Crystal; Space group; System; Functional; Remark; Result; observed
Ti2TaZn6; P6/mmm; neutral tantalum-on-zinc antisite defect, supercell size: 27 atoms; r2SCAN; -; density of electronic states g(E) within roughly 0.4 eV on either side of the Fermi level 0.639 states/eV per atom; -
Pd6AuIn8; R-3; neutral palladium vacancy, supercell size: 30 atoms; HISS; -; density of electronic states g(E) within roughly 0.4 eV on either side of the Fermi level 0.316 states/eV per atom; -
MoCoGe; -; (001) film, about 14 Å thick, orientation given in the ordered crystal's axes, with hafnium in place of the outermost molybdenum; r2SCAN; doubtful; E_vac − EF 3.90 eV; -
WMoCuAl5; P4/mmm; substitutional titanium on the tungsten site, 1 in every 4 substituted; r2SCAN; -; "lattice parameter a 3.754 angstrom; c 8.264 angstrom; doped-site bond distance d_avg, averaged over the 12 nearest neighbours 2.706 angstrom; atomic volume change ΔΩ/Ω0 0.519 %"; -
MgPdAu6; Fmmm; -; r2SCAN; -; V/N 17.1 Å³/atom; -
ZrRuI6; P31m; substitutional yttrium on the zirconium site, 1 in every 6 substituted; r²SCAN+rVV10; doubtful: it includes the strain energy of another functional's geometry; substitution energy E_sub -0.70 eV; -
Au3O4; P21/c; (010) surface, 13.6 Å film; PBEsol; -; surface energy σ 0.83 J m-2; -
Y2FeAl2Ga4; I4/mmm; -; LDA; -; total magnetic moment per atom 0.12 μ_B/atom; -
Co3PtAl4; R3; -; PBEsol+SOC; doubtful: it includes the strain energy of another functional's geometry; excess enthalpy over a mechanical mixture of P213 PtAl and P213 CoAl 12.66 meV/atom; -
ordered Mg0.5Cd0.25Zn0.25Te(11-20); R3m; 11.2-Å-thick slab; PBEsol; -; surface energy σ 0.31 J m-2; -
NiAg4Al5; Pm; neutral aluminum vacancy (site 4 of 5), supercell size: 40 atoms; SG4; -; density of electronic states g(E) within roughly 0.4 eV on either side of the Fermi level 0.305 states/eV per atom; -
hafnium triselenide (HfSe3); -; substitutional sulfur on the selenium site (3-fold site) in a sheet, 1 in every 48 substituted; LDA; -; electron affinity (EA) 5.01 eV; -
Sc6Ag5AuAl6; P3; -; HISS; -; V/N 18.6 Å³/atom; -
LaSeO3F(001); P2_1/m; 13.4-Å-thick slab; HSE06; -; E_vac − E_VBM 6.16 eV; -
BeZn2Te2Se; Cm; -; PBEsol; -; "harmonic mean of the directional hole effective masses 0.253 m_0; modulus of rigidity (Hill average) 28.98 GPa; polycrystalline Young's modulus (Hill) 74.37 GPa; highest Gamma-point phonon wavenumber of the calculated cell 475.6 1/cm; excess enthalpy over a mechanical mixture of P3m1 BeZn2Te3 and P3m1 BeZn2Se3 31.27 meV/atom; Poisson's ratio (Voigt–Reuss–Hill average) 0.283"; -
RaPbTeO6; P312; -; GAM; doubtful; harmonic mean of the directional hole effective masses 7.694 m_0; -
cadmium germanium phosphide chalcopyrite; -; substitutional vanadium on the cadmium site, x_V = 25%; WC; -; "net magnetic moment of the simulation cell (spin only) 3 μ_B; largest atomic spin magnetic moment 1.988 μ_B"; -
CaBiO2Cl(010); P2_1/m; 10.2-Å-thick slab; LDA; -; electron affinity (EA) 2.81 eV; -
ordered In0.75Ga0.25Sb; P-4m2; neutral indium vacancy (site 1 of 2), 32-atom cell, chemical potentials of the pure elements; PBEsol; doubtful; formation energy E_f 1.88 eV; -
Ba2La2ZnW2O12; R-3; neutral lanthanum vacancy, supercell size: 38 atoms; r2SCAN; -; "computed widest DOS gap near the Fermi level EF 2.409 eV; computed energy gap between occupied and unoccupied states 0.289 eV"; undoped Ba2La2ZnW2O12 (R-3): band gap 3.75 eV (powder, diffuse reflectance)
ordered InP0.875As0.125; Pmmm; neutral indium vacancy (site 3 of 4), supercell size: 32 atoms; r2SCAN; -; "average outward displacement of the defect's nearest neighbors 0.134 angstrom; largest displacement of a host atom 0.181 angstrom"; -
ordered Ga0.5Al0.5P0.625As0.375; Pmm2; neutral native phosphorus interstitial, 32-atom cell, chemical potentials of the pure elements; HSE06; doubtful: it includes the strain energy of another functional's geometry; formation energy E_f 3.58 eV; -
AgZn4In; F-43m; substitutional cadmium on the zinc site, 1 in every 16 substituted; r2SCAN; doubtful; substitution energy E_sub 0.04 eV; -
Co3Ni4Cu; P4mm; Pt substituting for Ni (next to 4 Cu and 8 Ni), 25% Pt; WC; -; "density of electronic states g(E) within roughly 0.4 eV on either side of the Fermi level 1.196 states/eV per atom; spin polarisation near the Fermi level -55.67 %; net magnetic moment of the simulation cell (spin only) 6.885 μ_B; largest atomic spin magnetic moment 1.731 μ_B"; -